Computed values

In the lab, SrRuO3 (Pnma) shows an ordered moment of 1.4 μB (for Ru, neutron powder diffraction).
Task: estimate the LDA result for cubic SrRuO3 [Pm-3m] (remark: not the ground state).
Answer: electronic density of states near the Fermi level (within about 0.2 eV) 0.795 states/eV per atom, near-E_F spin polarization 11.53 % and maximum atom-resolved spin moment 0.762 Bohr magnetons

Q: What does PBEsol give for Ta2WPtSi4 [Pm] ([010] axis strained uniaxially by -1.5%)?
A: The electronic density of states near the Fermi level (within about 0.2 eV) is 0.576 states/eV per atom.

Task: estimate the PBE result for HgSnS2 [P4mm] (remark: doubtful).
Answer: electronic density of states near the Fermi level (within about 0.2 eV) 0.202 states/eV per atom

Task: estimate the PBEsol result for Sr2CeWS6 [P4/mmm] (at 2 GPa) (remark: doubtful).
Answer: electronic density of states near the Fermi level (within about 0.2 eV) 0.451 states/eV per atom and maximum atom-resolved spin moment 0.073 Bohr magnetons

Task: estimate the PBEsol result for NbTiN2 [P4/mmm].
Answer: electronic density of states near the Fermi level (within about 0.2 eV) 0.431 states/eV per atom and mean magnitude of the group velocity on the Fermi surface 8.409 10⁵ m/s

Q: What does WC give for Sn2HfRuO6 [P4/mmm]?
A: The electronic density of states near the Fermi level (within about 0.2 eV) is 0.402 states/eV per atom, the near-E_F spin polarization is 7.88 % and the maximum atom-resolved spin moment is 0.595 Bohr magnetons.

Task: estimate the r2SCAN+D3(BJ) result for Si5C3 [R3m].
Answer: electronic density of states near the Fermi level (within about 0.2 eV) 0.265 states/eV per atom

Q: What does PBEsol give for MoFeAl6 [C2/m] (-2.4% biaxial strain in the (100) plane)?
A: The electronic density of states near the Fermi level (within about 0.2 eV) is 0.546 states/eV per atom, the E(ε) − E(0) is 16.21 meV atom⁻¹ and the mean in-plane normal stress in the tension-positive convention is -7.889 GPa.

Task: estimate the LDA result for Ag2PbPAs [P4mm] (remark: doubtful).
Answer: electronic density of states near the Fermi level (within about 0.2 eV) 0.420 states/eV per atom

Q: What does PBE give for L12 ScIn3 (lattice fixed to that of YIn3)?
A: The electronic density of states near the Fermi level (within about 0.2 eV) is 0.520 states/eV per atom.

Q: What does SCAN give for hcp Sc [P63/mmc]?
A: The electronic density of states near the Fermi level (within about 0.2 eV) is 1.840 states/eV per atom and the mean magnitude of the group velocity on the Fermi surface is 2.463 10⁵ m/s.

Task: estimate the revPBE result for PtCuAl4 [Cmmm].
Answer: electronic density of states near the Fermi level (within about 0.2 eV) 0.330 states/eV per atom

Task: estimate the LAK result for BAlAsSb [Pmm2] (remark: doubtful).
Answer: electronic density of states near the Fermi level (within about 0.2 eV) 0.023 states/eV per atom

Task: estimate the revTPSS result for CdHgTe2 [P-6m2] (under 2 GPa) (remark: doubtful).
Answer: electronic density of states near the Fermi level (within about 0.2 eV) 0.211 states/eV per atom

Task: estimate the WC result for L12 Pt3Ag ((110) biaxial strain, ε = +1.5%).
Answer: electronic density of states near the Fermi level (within about 0.2 eV) 0.895 states/eV per atom

Q: What does SCAN give for PbSiSb2 [R3m]?
A: The electronic density of states near the Fermi level (within about 0.2 eV) is 0.283 states/eV per atom and the mean magnitude of the group velocity on the Fermi surface is 5.633 10⁵ m/s.